Computed values

At the DD-RSH-CAM with spin-orbit coupling level, TiRuTe [F$\bar{4}$3m, #216] shows a calculated E$_{gap}$ of 1.48 eV.

Experimentally, Li2O2 (P63/mmc) has an optical gap of 3.0 eV (powder, 295 K, UV/Vis diffuse reflectance). At the HSE06 level, Li$_{2}$O$_{2}$ (lithium peroxide) [P4$_{2}$/mnm, #136] shows a calculated E$_{gap}$ of 5.41 eV.

According to HSE06+D3, ordered In$_{0.5}$Al$_{0.5}$Te [I$\bar{4}$2d, #122] has a calculated E$_{gap}$ of 1.56 eV.

At the HSE06 level, Ta$_{2}$V$_{4}$O$_{9}$ [P$\bar{3}$c1, #165] shows a calculated E$_{gap}$ of 2.25 eV.

According to HSE06, LuS$_{2}$ [P2$_{1}$/c, #14] has a calculated E$_{gap}$ of 1.19 eV.

In experiments on ThOS (P4/nmm), the optical gap is 2.22 eV (at an unstated temperature, by optical absorption, on a single crystal). According to HSE06, ThOS (thorium oxysulfide) [P4/nmm, #129] has a calculated E$_{gap}$ of 1.99 eV.

According to r2SCAN+rVV10, ordered Mg$_{0.375}$Cd$_{0.625}$Se$_{2}$ [P1, #1] has a calculated E$_{gap}$ of 1.35 eV.

At the r²SCAN level, Ag3SF2 [Immm] shows a calculated E$_{gap}$ of 0.00 eV.

According to HSE06, HfSnO$_{3}$ [R$\bar{3}$, #148] has a calculated E$_{gap}$ of 3.03 eV.

Experimentally, SnSe (Pnma) has a band gap of 0.9 eV (orthorhombic GeS type). According to HSE06, α-tin monoselenide [Pnma, #62] has a calculated E$_{gap}$ of 1.19 eV.

Experimentally, MgSiN2 (wurtzite-type superstructure, orthorhombic, Pna21) has a band gap of 5.6 eV (powder, X-ray absorption and emission spectroscopy). At the DD-RSH-CAM level, chalcopyrite MgSiN2 [I-42d] shows a calculated E$_{gap}$ of 5.79 eV.

According to r²SCAN, Ca$_{2}$Th$_{4}$P$_{5}$ [I4/mmm, #139] has a calculated E$_{gap}$ of 0.00 eV.

At the HSE06 level, CoBO$_{3}$ [Ama2, #40] shows a calculated E$_{gap}$ of 2.72 eV.

At the HSE06 level, HfSn(BO$_{3}$)$_{2}$ [P$\bar{1}$, #2] shows a calculated E$_{gap}$ of 5.04 eV.

At the HSE06 level, LiGaGe$_{2}$N$_{4}$ [I$\bar{4}$2m, #121] shows a calculated E$_{gap}$ of 3.47 eV.

According to G0W0 with spin-orbit coupling, ZnBeTe$_{2}$ [P$\bar{4}$m2, #115] has a calculated E$_{gap}$ of 2.71 eV.

According to r²SCAN, BaSr$_{8}$La$_{3}$O$_{12}$ [P4/mmm, #123] has a calculated E$_{gap}$ of 0.00 eV.

At the r²SCAN level, RbBiMo2O8 [P21/c] shows a calculated E$_{gap}$ of 3.27 eV.

When CdAl2S4 (I-4) is measured, the band gap is 3.82 eV (single crystal, 295 K, transmittance and reflectance). According to r²SCAN, defect chalcopyrite cadmium thioaluminate [I$\bar{4}$, #82] has a calculated E$_{gap}$ of 3.36 eV.

At the HSE06 level, ordered WSe$_{0.5}$S$_{1.5}$ [P$\bar{6}$m2, #187] shows a calculated E$_{gap}$ of 1.39 eV.

According to HSE06, YAsO$_{3}$ [P2$_{1}$/c, #14] has a calculated E$_{gap}$ of 4.83 eV.

At the r2SCAN+rVV10 level, NdP$_{3}$O$_{9}$ (neodymium metaphosphate) [C222$_{1}$, #20] (remark: 4f levels left out) shows a calculated E$_{gap}$ of 6.22 eV.

At the HSEsol level, RhSiTe [P21/c] shows a calculated E$_{gap}$ of 1.04 eV.

According to HSE06, calcite-type gallium borate has a calculated E$_{gap}$ of 6.25 eV.

At the HSE06 level, AgCu$_{2}$TaSe$_{4}$ [P$\bar{4}$2m, #111] shows a calculated E$_{gap}$ of 2.32 eV.

At the HSE06 level, MgZr$_{2}$SnSe$_{6}$ [R3, #146] shows a calculated E$_{gap}$ of 1.01 eV.

Experiment gives CsInTe2 (I4/mcm) a band gap of 2.16 eV. At the HSE06 level, CsInTe$_{2}$ [C2/c, #15] shows a calculated E$_{gap}$ of 2.31 eV.

At the HSE06+D3 level, NdBiOS2 [P4/nmm] (remark: 4f levels left out) shows a calculated E$_{gap}$ of 1.11 eV.

At the GW (G0W0 from r2SCAN) level, CaV2O6 [I4mm] shows a calculated E$_{gap}$ of 1.27 eV.

Experimentally, Al2SiO5 (P-1) has a band gap of 9.4 eV (kyanite, 300 K, normal-incidence specular reflectance). According to GW (G0W0 from r2SCAN), kyanite (Al$_{2}$SiO$_{5}$) [P$\bar{1}$, #2] has a calculated E$_{gap}$ of 9.33 eV.

At the HSE06 level, Na$_{2}$PtO$_{2}$ [Immm, #71] shows a calculated E$_{gap}$ of 3.08 eV.

At the an optimally tuned hybrid level, LiMgP7 [P213] shows a calculated E$_{gap}$ of 2.17 eV.